Compound, Space group, System, experiment, Method, Average volume per atom [Å³/atom]
Pt3O8, R-3, -, -, TM, 11
Zr3Ti3C2N4, Pmm2, +2.4% uniaxial strain along [010], -, GGA-PBEsol, 11
Pt4GeTe5, No. 166, (11-20) in-plane biaxial strain of -2.4%, -, r2SCAN meta-GGA, 21
Lu3C2, No. 164, -, -, HSEsol+SOC, 19
ordered Mg0.25Cd0.75Se0.25Te0.75, No. 156, -, -, SCAN, 33
Ni3B2, No. 71, +1% uniaxial deformation along [001], -, PET-OMat-S (machine-learned potential), 9
ZrNi2Si, No. 194, -, -, GGA-PBEsol, 14
Cu2SrSnSe4, I-42m, at 4 GPa, -, TPSSh, 23
Hf2Ge, No. 140, -, -, vdW-DF3-opt1, 19
C14H6Mn2O6, No. 2, at 1.5 GPa, "C14H6Mn2O6 (P-1) at ambient pressure: volume = 12.14 Å³/atom (150 K, diffraction)", r2SCAN+rVV10, 10
niobium pentafluoride (NbF5), No. 85, -, NbF5 (C2/m): volume = 14.72 Å³/atom (diffraction), HSE06+D3, 14
Hf2CrAg, P4/mmm, -, -, revTPSS, 18
GeSn6C, No. 160, at 4 GPa, -, PET-OMat-S (machine-learned potential), 28
Sn2Ge2Si3, R3m, -, -, GGA-PBEsol, 25
AgAuGa2Se4, No. 82, +0.75% uniaxial deformation along [100], -, r2SCAN meta-GGA, 25
ordered In0.5Ga0.5S0.5Se0.5, No. 160, (0001) in-plane biaxial strain of +1.6%, -, rVV10, 27